When unstrained TiSi2 (Fddd) is measured, the volume is 14.14 Å³/atom (diffraction). r2SCAN+D3(BJ)-ATM gives C49 TiSi₂ ([001] axis strained uniaxially by +3%) an average volume per atom of 14.2 Å³ per atom.

PET-OMat-S (machine-learned potential) predicts that Pt₈VNb (#65) has an average volume per atom of 15.6 Å³ per atom.

WC gives ordered Mg₀.₂₅Hg₀.₇₅Te (#215) an average volume per atom of 34.6 Å³ per atom.

SCAN gives luzonite-type In₀.₂₅Ga₀.₇₅As an average volume per atom of 24.1 Å³ per atom.